Simulation summary

delafossite CuInO2 [R-3m], (11-20) surface, 6.6 Å film by GGA-PBEsol => electron affinity 4.37 eV
Si<sub>2</sub>CGe(11-20) [R3m], 5.3 Å thick by PBE+D3(BJ) => surface energy 1.50 J/m²
MnNiSeTe [P3m1], (11-20) surface, 3.9 Å film by GGA-PBE (remark: doubtful) => surface energy 0.11 J/m²
PdTe<sub>2</sub>(10-10) [P-3m1], 10.6 Å thick by RPBE (remark: doubtful: it includes the strain energy of another functional's geometry) => surface energy 0.13 J/m²
CoNiGeSi [Pmn21], (010) surface, 10.6 Å film by LDA => work function 4.72 eV
In<sub>5</sub>GaBAlP<sub>8</sub> [Pm] by PET-OMAD-S (machine-learned potential) => bulk modulus 73 GPa
NiPd(11-20) [R-3m], 5.3 Å thick by SevenNet-0 (machine-learned potential) => surface energy 1.65 J/m²
GaB<sub>4</sub>P<sub>5</sub> [Cm], neutral P-on-B antisite (site 4 of 4), 30-atom supercell by GGA-PBEsol => mean outward shift of the defect site's first shell of neighbours 0.228 Å, largest shift of a host atom 0.245 Å
alpha-GaLiO<sub>2</sub> [R-3m] by r²SCAN+D3(BJ)-ATM => volume 8.7 Å³ per atom [observed: GaLiO2 (Pna21): volume = 10.75 Å³/atom (diffraction)]
Al<sub>2</sub>NiMn(110) [P4/mmm], 4.0 Å thick by LDA (remark: doubtful: it includes the strain energy of another functional's geometry) => surface energy 2.18 J/m²
NbTaLiKO<sub>6</sub> [R3] by SevenNet-0 (machine-learned potential) (remark: doubtful: the cell and its end members may not have kept one structure) => energy of mixing from KLiNb2O6 and KLiTa2O6 in the R3 structure 3.975 meV/atom
1T-TiS<sub>2</sub>, neutral interstitial N, Ti-rich chemical potentials, 27 atoms per supercell, biaxial ε<sub>∥</sub> = +1% in (0001) by rev-vdW-DF2 => defect formation energy 1.40 eV